{"compound": "double perovskite Ba2CoWO6", "method": "r²SCAN+D3", "spin contribution to the Co magnetic moment [μB]": 2.61, "measured": "ordered moment 2 μB (cubic double perovskite, rock-salt ordered, powder, for Co, 2 K, neutron diffraction)"}